Compound	Space group	System	Theory	Result	measured
TiSiC<sub>2</sub>	P3m1, No. 156	ε<sub>biax</sub> = +3% in the (0001) plane	r2SCAN	directionally averaged hole effective mass (harmonic mean) 1.718 m_e; strain-induced change in total energy 23.55 meV atom⁻¹; average of the two in-plane principal stresses (tension taken as positive) 10.66 GPa	-
LaBiV<sub>2</sub>O<sub>8</sub>	I-4m2, No. 119	-	PBE+U	a-axis lattice constant 7.474 angstrom; lattice parameter c 6.555 angstrom	-
CdB<sub>2</sub>ZrO<sub>6</sub>	R-3, No. 148	-	revTPSS	calculated lowest direct bandgap 4.395 eV	-
AuCu3-type ScIn<sub>3</sub>	Pm-3m, No. 221	-	PBEsol	ρ<sub>calc</sub> 7.323 g/cm^3; nearest-neighbor distance averaged over all atoms 3.149 angstrom; a-axis lattice constant 4.453 angstrom; avg. NN distance at the Sc site (12 neighbors) 3.149 angstrom	a = 4.46 Å (diffraction)
Li<sub>2</sub>GaAlO<sub>4</sub>	C2/m, No. 12	ε<sub>biax</sub> = +1.5% in the (010) plane	HSE06@PBE	calculated lowest direct bandgap 6.593 eV	-
MoNb<sub>5</sub>N<sub>6</sub>	P-6m2, No. 187	-	PET-OMat-S (machine-learned potential)	lowest optical phonon frequency at Γ (imaginary shown as negative) 87.65 1/cm	-
MgGeN2	R3m	-2% biaxial strain in the (0001) plane	PBE	cell volume per atom 12 Å³ per atom	-
CsScSeTe	Pmm2, No. 25	-	SevenNet-l3i5 (machine-learned potential)	lowest optical phonon frequency at Γ (imaginary shown as negative) 32.47 1/cm	-
magnesium antimonide	P-3m1, No. 164	ε<sub>biax</sub> = -1.5% in the (0001) plane	PBEsol	calculated lowest direct bandgap 1.326 eV	-
nickel monosilicide	P2<sub>1</sub>3, No. 198	same cell size and shape as IrSi	PBE	lowest optical phonon frequency at Γ (imaginary shown as negative) 72.80 1/cm	-
Bi<sub>2</sub>Sb<sub>2</sub>S<sub>3</sub>Se<sub>3</sub>	R3m, No. 160	+1.5% strain applied along the [1-100] axis	PBE+D3(BJ)	cell volume per atom 26 Å³ per atom	-
Si<sub>2</sub>GeSn	R3m, No. 160	ε<sub>biax</sub> = +3% in the (10-10) plane	PBE	cell volume per atom 26 Å³ per atom	-